Compound, Symmetry, System, Functional, Remark, Computed E_g (direct) [eV], measured
Sc4AlInN6, Pm, -, RPBE, -, 0.916, -
AuBr, P42/ncm, -2% uniaxial strain along [100], DFT (LDA), -, 1.328, -
ordered Sn0.25Ge0.25Si0.5O2, C2, (001) in-plane biaxial strain of -3%, HSE06@PBE, -, 5.137, -
BN, F-43m, at 4.5 GPa, DFT (LDA), -, 8.873, "BN (hexagonal (h-BN), P63/mmc): smallest direct gap = 6.4 eV (film, 300 K, photocurrent spectroscopy)"
Cd4SiS6, Cc, +1.8% shear strain between [010] and [100], DFT (PBE), -, 1.522, "unstrained Cd4SiS6 (monoclinic, Cc): band gap = 2.75 eV"
Ga5Al3P4As4, P1, on the lattice of In5Al3P4As4, hybrid DFT (HSE06), -, 1.295, -
In2GaAlO6, P-6m2, -, GW (G0W0@PBEsol), -, 3.810, -
Ge2As2Te5, P-3m1, (0001) in-plane biaxial strain of +1.6%, GW (G0W0@PBEsol), "doubtful: the step to a band edge, which was taken from another method's bands, may not hold here", 0.413, -
W3MoS5Se3, Pm, -, PBE0@PBE, -, 2.460, -
ordered In1.5Al0.5O3, R3, +5.4% [1-100]/[0001] shear strain, DFT (PBE), -, 1.639, -
Sc4InAl2N7, R3m, -, DFT (PBE), -, 1.665, -
beta-cristobalite SiO2, I-42d, -, GW (G0W0@PBE), -, 8.848, "SiO2 (P42/mnm): optical gap = 8.75 eV (single crystal, 290 K, optical absorption threshold)"